PBE+U predicts that LiFeC2O6 (space group R32) has a largest single-site spin moment (m_max) of 4.223 μB. PBE+U predicts that CrFePbO5 (space group C2/m) has a largest single-site spin moment (m_max) of 3.710 μB. LDA gives alpha-chromia a largest single-site spin moment (m_max) of 2.790 μB. As measured, it has an ordered moment of 2.48 μB (for Cr, by spherical neutron polarimetry). PBE predicts that Ni6Au6Ga3Al (space group P-6m2) has a largest single-site spin moment (m_max) of 0.000 μB. PBE predicts that La2CoGa7 (space group P-4m2) has a largest single-site spin moment (m_max) of 0.770 μB. PBE+U predicts that K3NaMn2F8 (space group P-3m1) has a largest single-site spin moment (m_max) of 4.610 μB. PBE gives Fe5Co4Pd (space group P4/mmm) (+2% (001) biaxial strain, out-of-plane dimension fixed) a largest single-site spin moment (m_max) of 2.944 μB, a total energy per atom referenced to zero strain of 10.74 meV/atom and a mean in-plane stress (negative in compression) of 6.972 GPa. r2SCAN gives CoZnV2O7 (space group C2) a largest single-site spin moment (m_max) of 2.630 μB.